Simulation summary

| Compound | Space group | System | Functional | Result | experiment |
|---|---|---|---|---|---|
| Sn | R-3m | - | PBEsol | average volume per atom 27.8 Å³/atom | Sn (I41/amd): volume 27.06 Å³/atom (298 K, diffraction) |
| InN6Sc5 | No. 65 | (100) plane strained biaxially by -0.75% | PBE | directionally averaged hole effective mass (harmonic mean) 0.342 m_e; E_strain 1.771 meV/atom; average in-plane stress (tensile positive) -3.060 GPa | - |